With DFT-PBEsol, we obtain for Mg2CdZnO4 (#166) a bulk modulus of 161 GPa.
With MACE-MPA-0 (machine-learned potential), we obtain for Rb4AuCl3 (#65) a bulk modulus of 15 GPa.
With DFT-HSE06, we obtain for InNbO4 (C2/m) a computed smallest direct gap of 5.377 eV.
With DFT-r2SCAN, we obtain for CaPtN (#123) a density of states within about 0.2 eV of the Fermi level of 0.317 states/eV per atom, a mean Fermi velocity of 7.980 10⁵ m/s, a Drude plasma energy (mean over directions) of 5.685 eV, a Drude plasma energy (in the basal plane) of 1.697 eV, a Drude plasma energy (along c) of 9.550 eV and a resistivity times mean free path, ρλ (mean over directions) of 12.27 10⁻¹⁶ Ω m².
With DFT-HSE06, we obtain for Ga2Sb2TeS3Se2 (#1) (fixed Ga2Al2TeS3Se2 cell) a computed smallest direct gap of 1.006 eV.
Calculations on ordered Hf1.5Ti0.5Pd (#99) (-0.8% (001) biaxial strain) with DFT-r2SCAN yield a density of states within about 0.2 eV of the Fermi level of 0.649 states/eV per atom, an energy relative to the unstrained cell of 0.764 meV/atom and a mean in-plane stress, positive in tension of -0.912 GPa.
With DFT-PBEsol, we obtain for WRu (#65) a density of states within about 0.2 eV of the Fermi level of 0.486 states/eV per atom, a mean Fermi velocity of 4.723 10⁵ m/s, a Drude plasma energy (mean over directions) of 4.893 eV and a resistivity times mean free path, ρλ (mean over directions) of 11.79 10⁻¹⁶ Ω m².
With r²SCAN+D3(BJ)-ATM, we obtain for In4BAs2PSb2 (#8) (-0.8% (001) biaxial strain) a volume of 26.2 Å³/atom.
Calculations on w-indium(III) nitride (shear strain of +4.5% between the [1-100] and [0001] directions) with rev-vdW-DF2 (remark: without LO-TO splitting) yield a highest zone-center phonon of 557 cm-1. Measurements on InN (F-43m) find a highest zone-centre phonon of 457 cm⁻¹ (film, Raman scattering).
With GFN1-xTB (tight binding), we obtain for ordered AlP0.25As0.75 (#38) (under 4 GPa) a volume of 20.5 Å³/atom.
Calculations on Cd2Zn5S4Se3 (R3m) with DFT-PBEsol yield an electron effective mass of 0.12 m_e.
With EAM (force field), we obtain for TaTi2Mo5 (#139) a volume of 16.2 Å³/atom.